Computed values

Compound; Space group; Case; Theory; Remark; WF [eV]; experimental value
hafnium vanadium telluride HfVTe4; P2/m; free-standing 2D crystal, 1-layer-thick film; LDA; -; 5.00; -
Rh2Sn intermetallic; Pnma; (010) facet, film 8.4 angstroms in thickness; r²SCAN; -; 4.57; -
ordered Mo0.5W0.5N (11-20) surface; P-6m2; film 4.3 angstroms in thickness; rev-vdW-DF2; -; 4.55; -
indium antimonide InSb; Pmmn; (010) facet, film 12.2 angstroms in thickness; optB86b-vdW; -; 4.38; InSb (F-43m): work function 4.77 eV (300 K, photoelectric emission)
titanium tantalum carbide TiTaC2; R-3m; (10-10) facet, film 4.5 angstroms in thickness; GGA-PBEsol; -; 4.36; -
cobalt boride Co2B; I4/mcm; (101) facet, film 7.9 angstroms in thickness; LDA; -; 5.11; -
rhombohedral graphite (C); R-3m; sheet, 1 layer; LDA; -; 4.47; C (graphene, P63/mmc): work function 4.6 eV (monolayer)
RuNiAgAl2; I4mm; (110) surface, 6.3 Å film; GGA-PBEsol; -; 4.73; -
Ca2In intermetallic; Pnma; (010) facet, film 8.0 angstroms in thickness; GGA-PBEsol; -; 3.28; -
barium platinum antimonide BaPtSb; P-6m2; (11-20) facet, film 9.2 angstroms in thickness; r²SCAN; -; 3.52; -
β-MoB2; R-3m; (11-20) surface, 4.5 Å film; GGA-PBEsol; -; 4.87; -
hafnium zirconium nitride Hf5ZrN6; C2/m; (100) facet, film 4.8 angstroms in thickness; r²SCAN; -; 3.72; -
iron carbide Fe3C; -; slab model of the (100) surface, thickness of about 8 Å, with substitution of the outermost Fe by Os; GGA-PBE; -; 5.18; -
CsCl-type RuSi; Pm-3m; (110) surface, 12.3 Å film; GGA-PBE; -; 4.94; -
ordered W0.8Mo0.2 (010) surface; Fmmm; film 4.5 angstroms in thickness; GGA-PBEsol; -; 4.66; -
ordered W0.5Mo0.5Si2 (100) surface; C2/m; film 8.1 angstroms in thickness; GGA-PBE; -; 4.41; -
ordered Mg0.6Zn0.4O (100) surface; C2/m; film 17.5 angstroms in thickness; PBE+D3(BJ); -; 5.33; -
LaCu2Sn2; P4/nmm; (100) surface, 9.0 Å film; GGA-PBE; -; 4.01; -
Rh3Al intermetallic; P6_3/mmc; (0001) facet, film 4.3 angstroms in thickness; BLYP; -; 4.50; -
rutile VO2; P42/mnm; (100) surface, 9.1 Å film; GGA-PBEsol; -; 5.72; VO2 (P21/c): work function 4.81 eV
zirconium nitride Zr2N; P4_2/mnm; (100) facet, film 5.4 angstroms in thickness; GGA-PBEsol; -; 3.46; -
Ni3S2; R32; (0001) surface, 7.1 Å film; GGA-PBE; -; 5.29; -
K2WCl6; Fm-3m; (111) surface, 11.5 Å film; GGA-PBE; -; 4.17; -
B2 TiZn (110) surface; -; film 10.9 angstroms in thickness; GGA-PBEsol; -; 4.32; -
AlCu intermetallic; R-3m; (11-20) facet, film 7.0 angstroms in thickness; vdW-DF; -; 4.25; -
Al; -; (111) film, about 12 Å thick, with In for the outermost Al; r²SCAN; -; 3.72; -
ordered Hf0.5Ti0.5Si2 (110) surface; F222; film 8.5 angstroms in thickness; rev-vdW-DF2; -; 4.36; -
B20 CoGe; P213; (001) surface, 9.3 Å film; GGA-PBE; doubtful; 4.45; -
ordered AlSe0.5S0.5; -; Br-for-S substitution (Br_S) in a sheet, site fraction 1/8; GGA-PBEsol; doubtful; 3.99; -
FeB-type TiSi; Pnma; (001) surface, 7.4 Å film; GGA-PBEsol; -; 4.12; -
Cr (110) surface; Im-3m; film 16.1 angstroms in thickness; RPBE; doubtful; 4.40; Cr (bcc, Im-3m): work function 4.6 eV
tungsten germanide WGe2; I4/mmm; (110) facet, film 11.7 angstroms in thickness; GGA-PBEsol; -; 4.45; -